First-principles data

DFT-r2SCAN run on CaAgGa3 in I-4m2, on the lattice of CaMgGa3 finished: phonon-limited resistivity at 300 K = 16.9 μΩ cm
PET-MAD-S 1.6 (machine-learned potential) run on intermetallic Ba10CaLa in I4/mmm, tetragonal finished: elastic Debye temperature = 100.5 K
DFT (LDA) run on MgLu3O in Pm-3m, +1% biaxial strain in the (111) plane finished: density of states within about 0.2 eV of the Fermi level = 0.571 states/eV per atom
MS1 run on intermetallic TaZnGa2 in P4/mmm, tetragonal finished: density of states within about 0.2 eV of the Fermi level = 0.464 states/eV per atom, mean Fermi velocity = 6.651 10⁵ m/s
PET-OMat-S (machine-learned potential) run on ZrMo2SiC4 in P3m1, trigonal, biaxially strained by -1% in the (10-10) plane (remark: without LO-TO splitting) finished: top optical phonon = 748 cm-1
PET-OMAD-S+D3(BJ) (machine-learned potential) run on zinc-blende indium antimonide in F-43m, cubic, uniaxial strain ε = +2% along [110] finished: lowest optical phonon at the zone centre (negative if imaginary) = 180.3 cm⁻¹, mean lattice thermal conductivity at 300 K = 12.35 W/(m K), mean lattice thermal conductivity at 300 K with a single isotope of each element = 12.42 W/(m K); vs observed: unstrained InSb (F-43m): thermal conductivity = 0.17 W/(cm K), or 17 W/(m K) (273 K)
DFT-PBEsol run on intermetallic NbRuCu in P6_3/mmc, hexagonal finished: lowest optical phonon at the zone centre (negative if imaginary) = 54.57 cm⁻¹
DFT (LDA) run on Sc3Os3Ge2Si in P-62m, hexagonal finished: volume = 15.1 Å³/atom
PET-OMat-S (machine-learned potential) run on Al3BN2As2 in Cm, monoclinic (remark: without LO-TO splitting) finished: top optical phonon = 778 cm-1
DFT-HSE06 run on ordered Ge0.5Si2.5C in Pmm2, orthorhombic, uniaxial strain ε = +1.2% along [100] (remark: doubtful) finished: calculated band gap = 0.28 eV
rMS-RPBEl run on trirutile-type magnesium tantalate finished: volume = 11.7 Å³/atom; vs observed: volume = 11.38 Å³/atom (diffraction)
DFT-PBEsol run on KLaGe2O6 in Imm2, orthorhombic finished: mean electron mass = 0.35 m_e
DFT-PBEsol run on HfZrZnIn in P4mm finished: lowest optical phonon at the zone centre (negative if imaginary) = 88.83 cm⁻¹
DFT-HSE06 run on RuSi in Pnma, on the lattice of NiSi finished: lowest optical phonon at the zone centre (negative if imaginary) = 138.3 cm⁻¹
DFT (LDA) run on Cu2Ga2SeTe3 in C2, monoclinic finished: volume = 24.6 Å³/atom
OFR2 run on intermetallic Zr2Ni2Sn in Cmmm, orthorhombic, biaxially strained by +1.5% in the (010) plane finished: volume = 17.6 Å³/atom; vs observed: unstrained Zr2Ni2Sn (P4/mbm): volume = 17.05 Å³/atom (diffraction)
DFT-r2SCAN run on Hf3MoCN3 in Pm-3m, cubic finished: volume = 11.6 Å³/atom
DFT-r2SCAN run on intermetallic Y2CuAg in Amm2, orthorhombic finished: density of states within about 0.2 eV of the Fermi level = 0.820 states/eV per atom, mean Fermi velocity = 3.532 10⁵ m/s
DFT-PBEsol run on MgHgZn2S4 (magnesium mercury zinc sulfide) in P3m1, trigonal (remark: doubtful) finished: mean electronic relative permittivity = 6.300, mean lattice thermal conductivity at 300 K = 3.642 W/(m K), lattice thermal conductivity across the c axis at 300 K = 4.778 W/(m K), mean lattice thermal conductivity at 300 K with a single isotope of each element = 3.746 W/(m K), long-wavelength refractive index (mean over directions) = 2.510
HSE12s run on bcc molybdenum finished: density of states within about 0.2 eV of the Fermi level = 0.449 states/eV per atom, mean Fermi velocity = 9.482 10⁵ m/s
DFT-PBEsol run on NaLi3TiS4 (sodium lithium titanium sulfide) in P-43m, cubic finished: calculated smallest direct gap = 2.874 eV
DFT-r2SCAN run on Ra4AsP3H4 in R3m, rhombohedral finished: volume = 27.6 Å³/atom
PBEsol+SOC run on Mn3N (manganese nitride) in P6_322, hexagonal (remark: not the ground state) finished: density of states within about 0.2 eV of the Fermi level = 1.273 states/eV per atom, largest spin moment on one atom = 0.845 μB, largest orbital moment on one atom, in size = 0.008 μB
PET-OMat-S (machine-learned potential) run on YCu3P (yttrium copper phosphide) in P4mm, tetragonal finished: lowest optical phonon at the zone centre (negative if imaginary) = 111.4 cm⁻¹
vdW-DF2 run on intermetallic NbMoW in Imma, orthorhombic finished: volume = 18.5 Å³/atom
DFT-HSE06 run on PdSnSb2 (palladium tin antimonide) in Cmmm, orthorhombic finished: transverse speed of sound in a polycrystal = 1.493 km/s, elastic Debye temperature = 173.2 K
DFT-PBEsol run on HfGe (hafnium germanide) in Fm-3m, cubic finished: energy of formation = -0.65 eV/atom
r2SCAN+SOC run on La3ScS6 (lanthanum scandium sulfide) in P3m1, trigonal finished: mean electron mass = 1.87 m_e
DFT-r2SCAN run on SrGaTaO5 (strontium gallium tantalum oxide) in C2/c, monoclinic finished: volume = 13.6 Å³/atom
PET-MAD-S 1.6 (machine-learned potential) run on intermetallic InCu4Sn in F-43m, cubic finished: shear modulus (Hill average) = 30.50 GPa, Young's modulus (Hill average) = 82.77 GPa, elastic constant C11 = 120.3 GPa, elastic constant C12 = 84.52 GPa, elastic constant C44 = 43.63 GPa, Poisson's ratio (Hill average) = 0.357
DFT-HSE06 run on SrZnO2 (strontium zinc oxide) in R-3m, rhombohedral finished: lattice constant a = 3.823 Å, lattice constant c = 17.95 Å, density = 4.058 g/cm³, mean distance to the nearest neighbour = 1.943 Å, shortest distance from Zn to its first shell of neighbours = 1.746 Å, longest distance from Zn to its first shell of neighbours = 1.746 Å
DFT-PBEsol run on intermetallic CaV2Ga4 in I4/mmm, tetragonal finished: phonon-limited resistivity at 300 K = 37.4 μΩ cm